Computed values

compound & symmetry & case & expt. & method & cell volume per atom [Å³ per atom] \\
\hline
titanium dioxide(B) & C2/m, No. 12 & ε_[010] = +1%, uniaxial & unstrained TiO2 (P42/mnm): volume 10.41 Å³/atom (diffraction) & Buckingham (force field) & 12 \\
Ni-Cu-Sn compound NiCuSn$_8$ & C222, No. 21 & - & - & SevenNet-l3i5 (machine-learned potential) & 24 \\
ordered ScGa$_{0.5}$Al$_{0.5}$S$_3$ & R3, No. 146 & - & - & GGA-PBEsol & 19 \\
Li-Pt-Ga compound LiPtGa$_2$ & Fm-3m, No. 225 & - & volume 13.87 Å³/atom (diffraction) & GGA-PBEsol & 14 \\
Hf$_2$TaGeO$_8$ & Pmm2, No. 25 & at a pressure of 6 GPa & - & GGA-PBEsol & 10 \\
cubic BaSnO3 & Pm-3m & - & volume 13.87 Å³/atom (diffraction) & MACE-MPA-0 (machine-learned potential) & 15 \\
strontium cerate & P3m1, No. 156 & under biaxial strain of +2.4% in the (0001) plane & - & CHGNet 0.3.0 (machine-learned potential) & 16 \\
rock-salt zirconium nitride & - & - & volume 11.99 Å³/atom (diffraction) & GGA-PBEsol & 12 \\
scandium oxide & C2/m, No. 12 & ε_[001] = -1.2%, uniaxial & unstrained Sc2O3 (Ia-3): volume 11.89 Å³/atom (296 K, diffraction) & GGA-PBEsol & 12 \\
indium phosphide & - & - & volume 25.03 Å³/atom (diffraction) & GGA-PBEsol & 25 \\
SbGa$_2$AlN$_4$ & P-42m, No. 111 & - & - & PET-OMat-S (machine-learned potential) & 13 \\
hexagonal close-packed magnesium & - & under biaxial strain of +1.5% in the (10-10) plane & unstrained Mg (P63/mmc): volume 23.79 Å³/atom (diffraction) & MEAM (force field) & 24 \\